Calculated properties

With evGW@r²SCAN, we obtain for Al4As3Bi [P-43m, cubic] a calculated minimum direct band gap of 1.277 eV.
With SevenNet-0 (machine-learned potential), we obtain for Ba2MgS2I2 [I4/mmm, tetragonal] a V/N of 33.3 Å³ per atom.
Calculations on MgBeGe2P4 [I-4, tetragonal] ((110) biaxial strain, ε = +2%) with DFT-HSE06 yield a minimum optical phonon frequency ω_min at the Γ point (imaginary modes negative) of 128.5 cm^-1.
Calculations on Mg2GeO4 [Fd-3m, cubic] (at 9 gigapascals) with DFT-PBEsol (remark: without LO-TO splitting) yield an ω_max(Γ) of 792 cm^-1. Experiment gives Mg2GeO4 (Fd-3m) at ambient pressure a highest zone-centre phonon of 777 cm⁻¹ (powder, Raman).